Simulation summary

Formula & Space group & System & Functional & Average volume per atom [Å³/atom] & lab value \\
\hline
cubic K3Bi & - & at p = 0.5 GPa & r2SCAN meta-GGA & 38.5 & K3Bi (P63/mmc) at ambient pressure: volume 45.17 Å³/atom (diffraction) \\
wurtzite AlN & P63mc & +1.2% uniaxial strain along [1-100] & MEAM (force field) & 10.5 & unstrained AlN (P63mc): volume 10.43 Å³/atom (diffraction) \\
CsCl-type IrAl & - & - & r2SCAN meta-GGA & 13.4 & - \\
face-centered cubic Ti & - & - & PET-OMat-S (machine-learned potential) & 17.2 & Ti (P63/mmc): volume 17.66 Å³/atom (diffraction) \\
cubic CeO2 & - & - & GGA-PBEsol & 13.1 & volume 13.20 Å³/atom (diffraction) \\
MoGeSi & Fdd2 & - & GGA-PBEsol & 14.0 & - \\
B2 ScCu & Pm-3m & - & PET-OMat-S (machine-learned potential) & 17.2 & volume 17.26 Å³/atom (diffraction) \\
rutile SnO2 & P42/mnm & +3% biaxial strain in the (001) plane & rigid-ion Morse (force field) & 12.5 & unstrained SnO2 (P42/mnm): volume 11.92 Å³/atom (diffraction) \\
NiSi2 & Fm-3m & at 8 GPa & GGA-PBE & 12.8 & NiSi2 (Fm-3m) at ambient pressure: volume 13.17 Å³/atom (diffraction) \\
fluorite-type SiO2 & Fm-3m & - & GGA-PBEsol & 7.9 & SiO2 (P3221): volume 12.57 Å³/atom (diffraction) \\
2H-SiC & - & at p = 20 GPa & GFN1-xTB (tight binding) & 10.4 & SiC (P63mc) at ambient pressure: volume 10.34 Å³/atom (diffraction) \\
ordered Ge0.5Si0.5C & P-4m2 & +0.5% [001] uniaxial strain & GFN1-xTB (tight binding) & 11.8 & - \\
fcc Ca & Fm-3m & (001) biaxial strain, ε = -4.5% & MEAM (force field) & 41.8 & unstrained Ca (Fm-3m): volume 43.93 Å³/atom (298 K, diffraction) \\
rutile MgF2 & P42/mnm & at p = 4 GPa & PBE+D3(BJ) & 10.6 & MgF2 (P42/mnm) at ambient pressure: volume 10.88 Å³/atom (diffraction) \\
TaW2 & I4/mmm & - & GGA-PBEsol & 16.2 & - \\
cubic perovskite CsCdF3 & Pm-3m & - & r2SCAN meta-GGA & 18.1 & - \\
ScNi2Si2 & I4/mmm & - & GGA-PBEsol & 13.6 & - \\
zinc-blende BP & F-43m & - & GGA-PBEsol & 11.5 & volume 11.77 Å³/atom (diffraction) \\
AlBNAs & R3m & -3% [0001] uniaxial strain & SCAN & 12.0 & - \\
TiFe & Pm-3m & - & DFT-LDA & 12.0 & volume 13.18 Å³/atom (diffraction) \\
antifluorite Na2Te & - & +1.6% [110] uniaxial strain & GGA-PBEsol & 31.9 & unstrained Na2Te (Fm-3m): volume 32.60 Å³/atom (diffraction) \\
Ti2In & I4/mmm & - & DFT-LDA & 17.4 & - \\
cubic BAs & F-43m & - & RPBE+D3 & 13.9 & volume 13.63 Å³/atom (diffraction) \\
rock-salt CaSe & Fm-3m & (001) biaxial strain, ε = +2.4% & SevenNet-0 (machine-learned potential) & 27.4 & - \\